Simulation summary

Crystal, Space group, System, Method, Remark, Result, expt.
FeCuCl4, -, "2D form, +1% biaxial strain in its plane", PBE, -, "near-Fermi-level density of states (DOS, window half-width ≈ 0.2 eV) 0.580 states/eV per atom; spin polarisation of the electronic states near the Fermi level -97.43 %; largest local spin magnetic moment μ_spin 3.807 μB; strain energy per atom 0.962 meV per atom; mean in-plane 2D stress (positive = tensile) 0.392 N/m", -
MnNiB2P2, Pm, -, PET-OMat-S (machine-learned potential), -, lowest zone-centre optic mode frequency (negative when imaginary) 114.6 1/cm, -
Al9Fe2Ho, P6/mmm, -, PBE, -, heat of formation -0.27 eV per atom, -
AlN, -, 2D form, PBE, -, hole effective mass (harmonic mean over directions) 1.502 mₑ, -
Ti2NbHfSi4, Pmmm, at 5 GPa, PBEsol, -, "near-Fermi-level density of states (DOS, window half-width ≈ 0.2 eV) 0.534 states/eV per atom", -
Bi2NiRu, P-3m1, "+1.6% biaxial strain in the (0001) plane, other dimensions held", PBE, -, "near-Fermi-level density of states (DOS, window half-width ≈ 0.2 eV) 0.775 states/eV per atom; strain energy per atom 6.829 meV per atom; mean in-plane stress (negative in compression) 3.271 GPa", -
TiZrHfN3, P3m1, -0.8% biaxial strain in the (0001) plane, PBEsol, -, volume 10.8 A^3/atom, -
ordered InSe0.75S0.25, Pm, -, PBE+D3(BJ), -, volume 28.4 A^3/atom, -
CoCuSeTe, -, 2D form, PW91, -, "near-Fermi-level density of states (DOS, window half-width ≈ 0.2 eV) 0.857 states/eV per atom; spin polarisation of the electronic states near the Fermi level -45.58 %; largest local spin magnetic moment μ_spin 1.761 μB", -
Sn2SSe3, Pm, -, PBE, -, calculated E_gap 0.55 eV, -
HfIr3Rh3As4, Amm2, -, r²SCAN, doubtful: it includes the strain energy of another functional's geometry, heat of formation -0.42 eV per atom, -
RhRu, C2/m, -, PBEsol, -, length of lattice vector a 8.847 Å; b lattice parameter 2.660 Å; c-axis length 4.629 Å; density 12.63 g/cm3; avg. NN distance rNN 2.644 Å; β (conventional cell) 99.88 degrees, -
2H-AlAuO2, P63/mmc, -, PBEsol, without LO-TO splitting, highest-frequency Γ mode without LO–TO splitting 774 1/cm, -
Pd2BaPAs, P4mm, -, PET-OMat-S (machine-learned potential), -, isotropic shear modulus μ (Hill approximation) 25.94 GPa; VRH-averaged elastic modulus E 67.84 GPa; elastic stiffness coefficient c11 124.3 GPa; elastic stiffness coefficient c12 23.06 GPa; elastic stiffness coefficient c13 43.80 GPa; elastic stiffness coefficient c33 69.80 GPa, -
ZnGa2S4, Ama2, -, PBE, -, volume 21.9 A^3/atom, -
TiSnPb2O6, R3m, -, r²SCAN, -, heat of formation -2.09 eV per atom, -
InGaSSe, P3m1, -1.5% biaxial strain in the (0001) plane, GLLB-SC, -, me* 0.16 mₑ, -
willemite-II Si3N4, I-43d, -1% biaxial strain in the (111) plane, HSE06@PBE, -, calculated minimum direct band gap 5.667 eV, "unstrained Si3N4 (γ, spinel, Fd-3m): band gap = 5.05 eV"
B2 AlRu, Pm-3m, +1.2% uniaxial strain along [001], PBE, -, volume 13.6 A^3/atom, unstrained AlRu (Pm-3m): volume = 13.39 Å³/atom (diffraction)
ScYLa2Be4O10, P1, -3% uniaxial strain along [001], PBEsol, -, length of lattice vector a 5.162 Å; b lattice parameter 5.202 Å; c-axis length 7.017 Å; density 5.364 g/cm3; avg. NN distance rNN 1.753 Å; shortest center-to-vertex distance in the O coordination polyhedron 1.583 Å, -
LaYAl2O6, I-42m, +0.8% uniaxial strain along [100], HSE06@PBE, -, calculated E_gap 5.48 eV, -
TiSiO4, P-421m, -, r²SCAN, -, me* 2.25 mₑ, -
Ru2CaSrO6, Amm2, -, PBEsol, -, heat of formation -1.90 eV per atom, -
cubic TiBaO3, Pm-3m, -, SevenNet-l3i5 (machine-learned potential), -, volume 13.1 A^3/atom, volume = 12.86 Å³/atom (diffraction)